Simulation summary

Q: What does AM05 give for the (10-10) surface of V6Au (R-3) (16.1 Å film)?
A: The work function is 3.9 eV.

Q: What does vdW-DF3-opt2 give for germanium substituting for boron in In$_{3}$BN$_{4}$ (P-43m) (1-in-8 replacement) (remark: doubtful: it includes the strain energy of another functional's geometry)?
A: The substitution energy is 0.3 eV.

Q: What does HSE06 give for the (10-11) face of Au$_{3}$Cu (P6$_{3}$/mmc) (t$_{film}$ = 10.1 Å) (remark: doubtful: it includes the strain energy of another functional's geometry)?
A: The surface energy is 1.0 J/m2.

Task: estimate the PBEsol+DMFT result for a neutral copper vacancy defect in TiNi$_{4}$Cu (F-43m) (24-atom host supercell).
Answer: largest lasting moment of a d shell in the paramagnet 0.099 μB and largest instantaneous moment of a d shell 1.629 μB

Task: estimate the HISS+SOC result for the (0 0 1) face of In$_{2}$HfO$_{5}$ (Cmcm) (t$_{film}$ = 16.1 Å).
Answer: electron affinity 2.9 eV

Q: What does SOGGA give for a neutral S-on-Si antisite in a sheet of SiS (48-atom cell) (remark: doubtful)?
A: The work function is 5.5 eV.

Task: estimate the PBEsol result for Sc$_{8}$SnGe$_{3}$Se$_{4}$ (R-3m).
Answer: volume 21 Å³/atom

Task: estimate the OFR2 result for Ca$_{2}$La$_{2}$Ir$_{8}$As$_{5}$P$_{3}$ (Imm2).
Answer: density of states within about 0.4 eV of the Fermi level 0.469 states/eV per atom

Q: What does PBEsol give for the (1 0 0) face of Cs$_{2}$TlCl$_{5}$ (I4mm) (t$_{film}$ = 19.3 Å)?
A: The surface energy is 0.1 J/m2.

Q: What does HISS give for the (010) surface of Pt4Pd3 (Immm) (5.9 Å film)?
A: The work function is 5.6 eV.

Q: What does SOGGA give for sodium hexafluorovanadate(III) (P2$_{1}$/c)?
A: The largest spin moment on one atom is 1.853 μB.

Q: What does HSE06 give for sulfur substituting for oxygen in PNO (Cc) (1-in-12 replacement)?
A: The computed widest gap near the Fermi level is 6.222 eV and the computed gap between filled and empty levels is 6.222 eV.

Task: estimate the HISS result for MnSbTe (P3m1).
Answer: magnetic moment 1.0 μB/atom

Q: What does PBEsol give for SrAgCuGe$_{2}$ (F222)?
A: The lattice constant a is 6.095 Å, the lattice constant b is 6.124 Å, the lattice constant c is 10.43 Å, the density is 6.897 g/cm³, the mean distance to the nearest neighbour is 2.681 Å and the mean distance from Sr to its 16 nearest neighbours is 3.344 Å.

Task: estimate the HSE06 result for Ir$_{4}$Sb$_{4}$Se$_{3}$S (R3).
Answer: density 10.87 g/cm³, mean distance to the nearest neighbour 2.531 Å, lattice constant a 8.676 Å, lattice constant c 10.72 Å, mean distance from Se to its 4 nearest neighbours 2.550 Å and mean distance from S to its 4 nearest neighbours 2.506 Å

Task: estimate the r2SCAN result for the (0 1 0) face of Ag$_{2}$HgGeS$_{3}$Se (Cm) (t$_{film}$ = 15.9 Å).
Answer: ionization potential 6.2 eV

Task: estimate the HSE06 result for a freestanding sheet of CdSn$_{2}$S$_{3}$ (Imm2) (2 layers thick).
Answer: ionization potential 4.6 eV

Task: estimate the PBEsol+SOC result for Dy$_{2}$AuAl$_{6}$Si$_{4}$ (R-3m) (remark: not the ground state).
Answer: magnetic moment 0.7 μB/atom

Q: What does r2SCAN give for a freestanding sheet of HfTiPt$_{2}$Se$_{8}$?
A: The electron affinity is 4.7 eV.

Task: estimate the optB86b-vdW result for silver substituting for palladium (site 2 of 3) in Mg$_{2}$Pd$_{3}$Sn$_{2}$ (R3m) (1-in-12 replacement) (remark: doubtful: it includes the strain energy of another functional's geometry).
Answer: substitution energy 1.3 eV

Q: What does r2SCAN give for MnGa$_{3}$ (P4$_{2}$/mnm)?
A: The volume is 16 Å³/atom.

Q: What does PBEsol+DMFT give for Sb substituting for Pd in L12 PdCu3 (Pm-3m) (1 in 8)?
A: The largest lasting moment of a d shell in the paramagnet is 0.000 μB and the largest instantaneous moment of a d shell is 0.591 μB.

Task: estimate the r²SCAN+SOC result for HfCu$_{8}$In$_{3}$ (Cm).
Answer: density of states within about 0.4 eV of the Fermi level 0.261 states/eV per atom

Task: estimate the r2SCAN result for Ti$_{3}$CoRu$_{2}$Si$_{3}$ (Amm2) (remark: doubtful: the average over energy may be far from the value at the Fermi level itself, and can even change the other way).
Answer: density of states within about 0.4 eV of the Fermi level 0.590 states/eV per atom

Q: What does r²SCAN+rVV10 give for manganese substituting for tantalum (3-fold site) in Ta$_{2}$NbMoC$_{3}$ (R3m) (1-in-8 replacement)?
A: The density of states within about 0.4 eV of the Fermi level is 0.317 states/eV per atom, the spin polarisation near the Fermi level is -1.92 %, the net spin moment of the cell is 3.68 μB and the largest spin moment on one atom is 3.345 μB.

Task: estimate the AM05 result for a neutral tin vacancy defect (site 8 of 8) in ordered Sn$_{0.5}$Si$_{0.125}$Ge$_{0.375}$ (Pm) (32 atoms per supercell, pure elements as reference) (remark: doubtful: it includes the strain energy of another functional's geometry).
Answer: formation energy 0.6 eV

Task: estimate the r²SCAN+rVV10 result for hafnium substituting for niobium in NbCu$_{2}$ (P6/mmm) (1-in-12 replacement) (remark: doubtful).
Answer: density of states within about 0.4 eV of the Fermi level 0.284 states/eV per atom

Q: What does PBEsol give for yttrium substituting for niobium (site 3 of 3) in pentaniobium trisilicide (Fmmm) (1-in-20 replacement)?
A: The substitution energy is 0.8 eV.

Q: What does BLYP give for Lu substituting for Sc in Heusler ScCu2Ga (Fm-3m) (1 in 8) (remark: doubtful: it includes the strain energy of another functional's geometry)?
A: The substitution energy is 0.3 eV.

Task: estimate the LDA result for a neutral B interstitial in Mg3Zn8Ga (Cm) (36-atom cell).
Answer: density of states within about 0.4 eV of the Fermi level 0.269 states/eV per atom

When BaZrO3 (Pm-3m) is measured, the shear modulus is 103 GPa, the Young's modulus is 243 GPa and the Poisson's ratio is 0.237 (polycrystal, 96% dense, 298 K).
Q: What does MACE-MPA-0 (machine-learned potential) give for cubic barium zirconate (Pm-3m)?
A: The shear modulus (Hill average) is 85.49 GPa, the Young's modulus (Hill average) is 215.5 GPa, the elastic constant C11 is 285.3 GPa, the elastic constant C12 is 81.91 GPa, the elastic constant C44 is 76.13 GPa and the Poisson's ratio (Hill average) is 0.260.

Q: What does r2SCAN give for silver substituting for nickel in Ca$_{3}$PtPd$_{2}$Ni$_{6}$ (C2/m) (1-in-18 replacement)?
A: The lattice constant a is 8.796 Å, the lattice constant b is 5.033 Å, the lattice constant c is 9.041 Å, the mean distance from the doped site to its 7 nearest neighbours is 2.659 Å and the change in volume per atom is 1.576 %.